First-principles data

PET-OMat-S (machine-learned potential) predicts that Ag1 Br6 K2 W1 (Fm$\bar{3}$m) has a longitudinal speed of sound in a polycrystal of 2.759 km/s, a transverse speed of sound in a polycrystal of 1.254 km/s and an elastic Debye temperature of 132.2 K.
PET-MAD-S 1.6 (machine-learned potential) gives Cd1 Cl6 Cs2 Pb1 (Fm$\bar{3}$m) a longitudinal speed of sound in a polycrystal of 3.309 km/s, a transverse speed of sound in a polycrystal of 1.703 km/s and an elastic Debye temperature of 177.8 K.
PET-MAD-S 1.6+D3(BJ) (machine-learned potential) predicts that Ba3 Br8 Ca1 (Pm$\bar{3}$m) has a longitudinal speed of sound in a polycrystal of 3.143 km/s, a transverse speed of sound in a polycrystal of 1.469 km/s and an elastic Debye temperature of 149.8 K.
PET-OMAD-S (machine-learned potential) predicts that Bi1 Na3 Se3 (P2$_{1}$3) has a longitudinal speed of sound in a polycrystal of 2.805 km/s, a transverse speed of sound in a polycrystal of 1.589 km/s and an elastic Debye temperature of 180.4 K.
r²SCAN gives Pb3 Th1 (Pm$\bar{3}$m) a longitudinal speed of sound in a polycrystal of 2.721 km/s, a transverse speed of sound in a polycrystal of 1.260 km/s and an elastic Debye temperature of 137.0 K.
MACE-MPA-0 (machine-learned potential) predicts that In3 Te4 (Fd$\bar{3}$m) has a longitudinal speed of sound in a polycrystal of 2.986 km/s, a transverse speed of sound in a polycrystal of 1.272 km/s and an elastic Debye temperature of 131.1 K.
PET-OMat-S (machine-learned potential) gives La2TiVO6 (Fm-3m) a longitudinal speed of sound in a polycrystal of 6.423 km/s, a transverse speed of sound in a polycrystal of 3.131 km/s and an elastic Debye temperature of 451.3 K.
PBE predicts that RuNbO4 (Cmmm) has a longitudinal speed of sound in a polycrystal of 7.310 km/s, a transverse speed of sound in a polycrystal of 3.555 km/s and an elastic Debye temperature of 527.5 K.
MACE-MPA-0 (machine-learned potential) gives Laves phase KBi$_{2}$ a longitudinal speed of sound in a polycrystal of 2.315 km/s, a transverse speed of sound in a polycrystal of 1.097 km/s and an elastic Debye temperature of 110.5 K. Experimentally, KBi2 (Fd-3m) has a Debye temperature of 123.4 K (single crystal, calorimetric, low-temperature specific heat).
SevenNet-0 (machine-learned potential) predicts that AgMo7 (Im-3m) has a longitudinal speed of sound in a polycrystal of 5.088 km/s, a transverse speed of sound in a polycrystal of 1.773 km/s and an elastic Debye temperature of 238.1 K.
MACE-MPA-0 (machine-learned potential) gives Hg1 Y1 (Pm$\bar{3}$m) (lattice parameters set to CaHg values) a longitudinal speed of sound in a polycrystal of 2.877 km/s, a transverse speed of sound in a polycrystal of 1.497 km/s and an elastic Debye temperature of 165.2 K.
GFN1-xTB (tight binding) gives rock-salt VC (Fm-3m) a longitudinal speed of sound in a polycrystal of 7.829 km/s, a transverse speed of sound in a polycrystal of 4.376 km/s and an elastic Debye temperature of 703.1 K.